Calculated properties

Crystal, Space group, System, Functional, Remark, Result, experiment
GaAlSb2, P21/m, -, MS2, -, hole mass (harmonic mean over directions) 0.220 m_e, -
Y2SeS2, C2/c, -, AM05, doubtful: it includes the strain energy of another functional's geometry, energy of mixing from Y2Se3 and Y2S3 in the C2/c structure -8.324 meV/atom, -
YSc2Ga2N5, I4/mmm, on the lattice of YSc2In2N5, optB86b-vdW, -, density of states within about 0.2 eV of the Fermi level 0.057 states/eV per atom, -
BaGa2As2, R-3m, -, DFT (r2SCAN), without LO-TO splitting, highest zone-center phonon 274 cm⁻¹, -
half-Heusler HfIrAs, -, -, DFT (PBEsol), -, shear modulus (Hill average) 61.56 GPa; Young's modulus (Hill average) 165.2 GPa; elastic constant C11 240.5 GPa; elastic constant C12 140.1 GPa; elastic constant C44 70.56 GPa; Poisson's ratio (Hill average) 0.341, -
SnSi3, Cmcm, -1.5% biaxial strain in the (100) plane, DFT (PBEsol), -, volume 22.7 Å³ per atom, -
CuScCl4, I-4, -, vdW-DF-cx, -, shear modulus (Hill average) 6.25 GPa; Young's modulus (Hill average) 16.17 GPa; elastic constant C11 17.25 GPa; elastic constant C12 9.29 GPa; elastic constant C13 11.42 GPa, -
BeAg2TiSe4, I-4, at 1 GPa, DFT (r2SCAN), -, volume 22.9 Å³ per atom, -
Al2WMo, Fm-3m, -, hybrid DFT (HSE06), -, volume 14.9 Å³ per atom, -
orthorhombic NiGe, Pnma, +3% uniaxial strain along [010], SevenNet-0 (machine-learned potential), -, volume 13.7 Å³ per atom, unstrained NiGe (Pnma): volume 13.40 Å³/atom (diffraction)
Cd5S2Se2Te, R3m, -, AK13, -, calculated band gap 1.39 eV, -
In2SSe2, Cm, -, hybrid DFT (HSE06), -, volume 29.5 Å³ per atom, -
CaLa2O4, Fd-3m, -, DFT (r2SCAN), -, formation energy -3.39 eV per atom, -
Ti2VPt, P4/mmm, -, DFT (PBEsol), -, lowest optical phonon at the zone centre (negative if imaginary) 144.9 cm⁻¹; resistivity from phonons at 300 K (in the basal plane) 16.79 μΩ cm; resistivity from phonons at 300 K (along c) 27.27 μΩ cm; electron-phonon coupling constant λ 0.434; electrons' mean free path at 300 K 4.760 nm, -
Ag2TiSeTe2, Cmc21, on the lattice of Ag2SnSeTe2, DFT (r2SCAN), -, mean distance to the nearest neighbour 2.643 Å; mean distance from the Ti site to its 4 nearest neighbours 2.556 Å, -
TaP, I41md, +0.8% biaxial strain in the (001) plane, MACE-MPA-0 (machine-learned potential), without LO-TO splitting, highest zone-center phonon 332 cm⁻¹, "unstrained TaP (non-centrosymmetric body-centred tetragonal (NbAs type), I41md): highest zone-centre phonon 410.9 cm⁻¹ (single crystal, 300 K, polarized micro-Raman)"